Computed values

1. Ga3PAs2 (P3m1), P3m1 order with 33% unlike pairs: DFT (LDA) energy relative to the P63mc order -0.003 meV/atom
2. Nb3W3Co6Ag (Cm, #8), under +2.25% shear between [010] and [001]: DFT (r2SCAN) mean distance to the nearest neighbour 2.457 Å, shortest distance from Co to its first shell of neighbours 2.354 Å, longest distance from Co to its first shell of neighbours 3.129 Å
3. Li3Cr2FeO6 (C2/m, #12): DFT (r2SCAN) magnetic moment 0.00 μB per atom
4. In4GaPAs4 (R3m, #160), +2.4% strain applied along the [0001] axis: DFT (PBEsol) lattice constant a 4.195 Å, lattice constant c 52.94 Å, density 5.308 g/cm³, mean distance to the nearest neighbour 2.558 Å, shortest distance from P to its first shell of neighbours 2.387 Å, longest distance from P to its first shell of neighbours 2.572 Å
5. LaYAl2O6 (I-42m, #121), ε_biax = -1% in the (001) plane: PET-OMat-S (machine-learned potential) energy relative to the unstrained cell 2.197 meV/atom, mean in-plane stress, positive in tension -3.343 GPa
6. ordered W0.5Mo0.5O3 (Pmm2, #25), +1.5% strain applied along the [100] axis: PET-OMat-S (machine-learned potential) energy relative to the unstrained cell 4.581 meV/atom, uniaxial stress, positive in tension 6.803 GPa
7. PdSn4 (Ccce, #68): rev-vdW-DF2 formation energy -0.28 eV per atom; vs measured: formation enthalpy -135 kJ/mol, or -0.2798 eV/atom
8. ZnPtO3 (Cmcm): DFT (r2SCAN) lattice constant a 3.055 Å, lattice constant b 9.545 Å, lattice constant c 7.083 Å, density 9.921 g/cm³, mean distance to the nearest neighbour 2.023 Å, shortest distance from Zn to its first shell of neighbours 2.033 Å